HSE06 predicts that indium tin carbide (In2SnC) (space group P63/mmc, No. 194) has an atomic volume of 19.7 Å³/atom.
HSE06 gives ordered ZnS0.125Se0.25Te0.625 (space group Pmm2, No. 25) an atomic volume of 26.2 Å³/atom.
PBEsol gives Lu2GeO2 (space group I4/mmm, No. 139) an atomic volume of 17.3 Å³/atom.
PBEsol predicts that LuRu2GeSi (space group I4mm) has an atomic volume of 16.4 Å³/atom.
PBEsol predicts that C14 TaCo2 (+3.6% biaxial strain in the (10-10) plane) has an atomic volume of 12.7 Å³/atom. Experimentally, unstrained TaCo2 (Fd-3m) has a volume of 12.59 Å³/atom (diffraction).
PET-MAD-S 1.6 (machine-learned potential) gives TiAuF6 (space group Fm-3m) an atomic volume of 17.5 Å³/atom.
HSE06+D3 gives CI4 (space group Fdd2, No. 43) an atomic volume of 42.3 Å³/atom.
PBEsol predicts that Y2Re2CSi2 (space group C2/m, No. 12) (at 6 GPa) has an atomic volume of 16.1 Å³/atom.
MACE-MPA-0 (machine-learned potential) predicts that Ti6CrCo5 intermetallic (space group Cmmm, No. 65) has an atomic volume of 13.2 Å³/atom.
r²SCAN gives Nb3HfO8 (space group Pmmm) (-2% uniaxial strain along [100]) an atomic volume of 11.9 Å³/atom.
rev-vdW-DF2 predicts that rhenium telluride (ReTe2) (space group P-3m1, No. 164) has an atomic volume of 25.3 Å³/atom.
OFR2 gives SrIn6Zn4 (space group P-6m2) an atomic volume of 22.4 Å³/atom.
PBEsol0 gives SiO2 (space group P6322, No. 182) an atomic volume of 15.8 Å³/atom. In the lab, SiO2 (P3221) shows a volume of 12.54 Å³/atom (diffraction).
MACE-MPA-0 (machine-learned potential) predicts that Ta4MoFe3 intermetallic (space group I4/mmm, No. 139) has an atomic volume of 15.1 Å³/atom.
PBEsol predicts that Ti3Co3IrAl intermetallic (space group C2221, No. 20) has an atomic volume of 13.0 Å³/atom.
PBEsol gives Fe2Co3PtNi2 intermetallic (space group Pmm2, No. 25) an atomic volume of 11.3 Å³/atom.